crystal; symmetry; system; theory; remark; work function [eV]; measured
Ni2MnIn; Fm-3m; (110) surface, 6.4 Å film; DFT-LDA; -; 4.61; -
ScZn3; P63/mmc; (0001) surface, 8.6 Å film; DFT (PBEsol); -; 3.99; -
ZrPtGe2; Pmn21, No. 31; (100) surface plane, 8.2 Å slab; DFT (PBE); -; 4.09; -
HfZr2CN2; P-3m1, No. 164; (10-10) surface plane, 8.4 Å slab; r2SCAN meta-GGA; -; 3.63; -
CoCu2; -; (001)-cut slab, ca. 11 Å thick, outermost copper exchanged for ruthenium; DFT (PBEsol); -; 5.35; -
MgAl2Si2; P-3m1, No. 164; (11-20) surface plane, 6.1 Å slab; DFT-LDA; -; 4.80; -
α-tungsten disilicide; -; (110) surface plane, 15.9 Å slab; DFT (PBEsol); -; 4.38; WSi2 (I4/mmm): work function = 4.7 eV (300 K)
Ba2N (dibarium nitride); R-3m, No. 166; (10-11) surface plane, 16.8 Å slab; r2SCAN+D3(BJ); -; 2.08; -
W2Ag; P-3m1, No. 164; (11-20) surface plane, 9.3 Å slab; DFT (PBE); -; 4.88; -
RuCoAl2; P4/mmm, No. 123; (110) surface plane, 8.2 Å slab; DFT (PBE); -; 4.77; -
NiCu6; C2/m, No. 12; (100) surface plane, 8.4 Å slab; DFT (PBE); -; 4.56; -
Al (aluminum); -; (110) surface plane, 11.4 Å slab; vdW-DF-cx; -; 3.97; work function = 4.06 eV (fcc, (110) face)
GeCSi6; Cm; (010) surface, 5.5 Å film; r2SCAN meta-GGA; doubtful: the cells may differ in a second way, such as a distortion that only some of them made, so their differences needn't come from the stated change; 5.03; -
Hf2CN; P-3m1, No. 164; (10-10) surface plane, 11.0 Å slab; DFT (PBEsol); -; 3.41; -
1T-titanium diselenide; -; ultrathin sheet, 3-layer stack; DFT-LDA; -; 5.64; -
Mn2CoNi; P4/mmm, No. 123; (110) surface plane, 4.0 Å slab; DFT (PBEsol); -; 4.69; -
HfZr3; P63/mmc, No. 194; (0001) surface plane, 5.1 Å slab; DFT (PBEsol); -; 4.16; -
Au (gold); -; (001) surface plane, 4.1 Å slab; revPBE; -; 5.09; work function = 5.47 eV (fcc, single crystal, (001) face)
C54-titanium disilicide; -; (100) surface plane, 7.2 Å slab; r2SCAN meta-GGA; -; 3.90; TiSi2 (Fddd): work function = 3.95 eV
TaNb2C3; Immm; (010) surface, 4.4 Å film; rev-vdW-DF2; -; 3.76; -
ZrTiSi2; -; (100) film, about 10 Å thick (on the ordered crystal's own axes), with Nb for the outermost Zr; r2SCAN meta-GGA; -; 3.99; -
RuAl2; I4/mmm; (110) surface, 13.3 Å film; DFT (PBEsol); -; 4.50; -
TaSe2; P63/mmc; sheet, 4 layers; optB86b-vdW; -; 5.61; TaSe2 (P63/mmc): work function = 5.5 eV (film, 4 layers, in-situ ultraviolet photoemission)
FeB-type YNi; Pnma, No. 62; (001) surface plane, 8.1 Å slab; r2SCAN meta-GGA; -; 3.12; -